Calculated properties

Ag2GeS3 (space group Cmc21), (010) surface, 10.6 Å film by HSE06@PBE => calculated band-gap energy 2.00 eV [experimental value: bulk Ag2GeS3 (Cmc21): band gap = 1.98 eV (optical absorption edge)]
Hf5N5O2 (space group C2/m), zirconium substitutional on hafnium (next to 4 N and 2 O), 1 out of 15 by DFT-PBE => cell parameter a 10.45 Å, b lattice parameter 3.079 Å, c-axis length 9.153 Å, doped-site bond distance d_avg, averaged over the 6 nearest neighbours 2.193 Å, volumetric strain based on volume per atom 0.168 %
ordered Sc0.75In0.25N (space group I4/mmm), mercury substitutional on indium, 1 out of 4 by DFT-PBE => calculated ε(lowest unoccupied) − ε(highest occupied) 0.000 eV
Bi3SbSe3Te3 (space group Cm) by PBE+D3(BJ) => ΔE_f -0.28 eV atom⁻¹
ZrVC2 (space group R-3m), Ta substituting for V, 1 in 7 by DFT-r2SCAN => cell parameter a 3.156 Å, c-axis length 15.44 Å, doped-site bond distance d_avg, averaged over the 6 nearest neighbours 2.197 Å, volumetric strain based on volume per atom 1.723 %
(110) chalcopyrite copper indium selenide surface (space group I-42d), thickness t = 6.1 Å by DFT-PBE => electron affinity (EA) 4.44 eV [experimental value: CuInSe2 (I-42d): electron affinity = 4.58 eV]
SnGe2Sb6S3Te9 (space group Cm), neutral tellurium-site vacancy (site 6 of 6), 42-atom supercell, elemental reference states by rVV10 => E_form 1.69 eV
(110) half-Heusler ScNiSb surface, thickness t = 8.5 Å by DFT-PBEsol => electron affinity (EA) 3.79 eV